Calculated properties

HSEsol predicts that Ge2SiN4 in Fd-3m has a theoretical energy gap of 2.93 eV. GGA-PBE predicts that rock-salt lead(II) sulfide has a volume per atom of 27.1 Å³/atom. In the lab, it shows a volume of 25.98 Å³/atom (200 K, diffraction).